With WC, we obtain for HfNbMo2C2 (space group P3m1) a calculated band-gap energy of 0.00 eV.

Calculations on RbNbF<sub>3</sub> (space group Pm-3m) (under uniaxial strain of -1.2% in the [110] direction) with CHGNet 0.3.0 (machine-learned potential) yield a strain energy of 0.257 meV per atom and a uniaxial stress (tension positive) of -0.404 GPa.

Measurements on GaAs (F-43m) find a band gap of 1.42 eV (zincblende, 297 K, earlier measurement quoted from literature). With HSE06@PBE, we obtain for zinc-blende GaAs a calculated minimum direct energy gap of 1.096 eV.

With MS2, we obtain for SnSi2 (space group Fm-3m) a mean density of states in a window of roughly ±0.2 eV centred on E<sub>F</sub> of 0.562 states/eV per atom and a mean Fermi velocity ⟨v<sub>F</sub>⟩ of 11.59 10⁵ m/s.

With PBE, we obtain for Pd<sub>3</sub>Au<sub>3</sub>Sn<sub>2</sub> (space group R-3m) an average volume per atom of 18.1 Å³ per atom.

Calculations on RbPbI<sub>2</sub>Br (space group P4/mmm) (2 GPa) with r2SCAN yield a calculated band-gap energy of 1.18 eV.

When PdO (P42/mmc) is measured, the density is 8.31 g/cm³ and a = 3.03, c = 5.32 Å (PtS type). Calculations on tetragonal PdO with PBEsol yield a density ρ of 8.272 g/cm3, a mean nearest-neighbour distance of 2.021 angstrom, a lattice constant a of 3.033 angstrom, a unit-cell parameter c of 5.344 angstrom and a mean distance d<sub>avg</sub> of the 4 nearest atoms from the Pd site of 2.021 angstrom.

Calculations on MnCoAl2 (space group P4/mmm) (+2.4% biaxial strain in the (110) plane) with optB88-vdW yield a mean density of states in a window of roughly ±0.2 eV centred on E<sub>F</sub> of 0.731 states/eV per atom, a mean Fermi velocity ⟨v<sub>F</sub>⟩ of 2.756 10⁵ m/s, a spin polarization ratio near the Fermi energy of -67.13 % and a maximum spin magnetic moment on a single atom of 1.598 μ_B.

Calculations on AlIn<sub>3</sub>O<sub>6</sub> (space group R3) (R3 ordered phase, 50% dissimilar pairs) with SevenNet-0 (machine-learned potential) yield an average volume per atom of 12.0 Å³ per atom.

Calculations on PdPt<sub>3</sub>Ni<sub>4</sub>Si<sub>8</sub> (space group Pm) with r2SCAN yield a mean density of states in a window of roughly ±0.4 eV centred on E<sub>F</sub> of 0.265 states/eV per atom.

With rev-vdW-DF2, we obtain for HfTiSSe3 (space group P3m1) a calculated band-gap energy of 0.00 eV.

With SevenNet-0 (machine-learned potential), we obtain for NaLaZr<sub>2</sub>O<sub>6</sub> (space group Imm2) (+1.2% (001) biaxial strain) a lowest q = 0 optical phonon frequency ν<sub>opt</sub> (minus sign if imaginary) of -38.63 cm^-1.

Calculations on LuGdIn2 (space group Fm-3m) with PBE+U yield a mean Fermi velocity ⟨v<sub>F</sub>⟩ of 5.129 10⁵ m/s and a maximum spin magnetic moment on a single atom of 6.972 μ_B.

With PBE+U, we obtain for W<sub>2</sub>MnO<sub>6</sub> (space group P1) an average volume per atom of 12.5 Å³ per atom.

Calculations on Ni<sub>3</sub>PO<sub>4</sub>F<sub>3</sub> (space group R3) with PBE+U yield a maximum spin magnetic moment on a single atom of 1.810 μ_B.

In the lab, unstrained WSi2 (I4/mmm) shows a volume of 13.48 Å³/atom (diffraction). Calculations on α-WSi<sub>2</sub> (under uniaxial strain of -3% in the [100] direction) with LAK yield an average volume per atom of 13.2 Å³ per atom.